{"compound": "NbAs (niobium arsenide)", "space_group": "I41md, no. 109", "system": "+1.8% shear strain between [100] and [001]", "method": "LDA", "remark": "without LO-TO splitting", "highest-frequency Γ mode without LO–TO splitting [cm⁻¹]": 278, "expt.": "unstrained NbAs (non-centrosymmetric body-centred tetragonal (NbAs type), I41md): highest zone-centre phonon 268.2 cm⁻¹ (single crystal, 300 K, polarized micro-Raman)"}
{"compound": "barium vanadium oxide Ba2VO4", "space_group": "I4/mmm, no. 139", "method": "HSE03", "remark": "without LO-TO splitting", "highest-frequency Γ mode without LO–TO splitting [cm⁻¹]": 585}
{"compound": "lithium magnesium mercury fluoride Li2MgHgF6", "space_group": "R3, no. 146", "system": "+3% uniaxial strain along [0001]", "method": "r2SCAN", "remark": "without LO-TO splitting", "highest-frequency Γ mode without LO–TO splitting [cm⁻¹]": 448}
{"compound": "cadmium tin selenide Cd5Sn3Se8", "space_group": "R-3m, no. 166", "method": "r2SCAN", "remark": "without LO-TO splitting", "highest-frequency Γ mode without LO–TO splitting [cm⁻¹]": 155}
{"compound": "GaAl3As3Sb", "space_group": "R3m, no. 160", "method": "PBEsol", "remark": "without LO-TO splitting", "highest-frequency Γ mode without LO–TO splitting [cm⁻¹]": 368}
{"compound": "NbPdCu4", "space_group": "F-43m", "method": "PET-OMat-S (machine-learned potential)", "remark": "without LO-TO splitting", "highest-frequency Γ mode without LO–TO splitting [cm⁻¹]": 366}
{"compound": "LaNbO4 (lanthanum niobate)", "space_group": "I41/a, no. 88", "system": "-0.8% biaxial strain in the (001) plane", "method": "PBEsol", "remark": "without LO-TO splitting", "highest-frequency Γ mode without LO–TO splitting [cm⁻¹]": 797, "expt.": "LaNbO4 (C2/c): highest zone-centre phonon 803 cm⁻¹ (at room temperature, by Raman spectroscopy, on a polycrystal)"}
{"compound": "TiSiO4", "space_group": "I-4m2", "method": "PBEsol+U", "remark": "without LO-TO splitting", "highest-frequency Γ mode without LO–TO splitting [cm⁻¹]": 805}